How well do first-principles methods describe Li2PdP2O7 (Imma)?

Volume. In the lab it is 11.42 Å³/atom (diffraction). Calculations give 12.45 Å³/atom with r2SCAN, 12.9 Å³/atom with PBE+U, 13.05 Å³/atom with PET-OMat-S (machine-learned potential), 13.04 Å³/atom with PBE, 12.6 Å³/atom with PET-OMAD-S (machine-learned potential), 12.78 Å³/atom with HSE06 and 12.03 Å³/atom with r2SCAN+rVV10.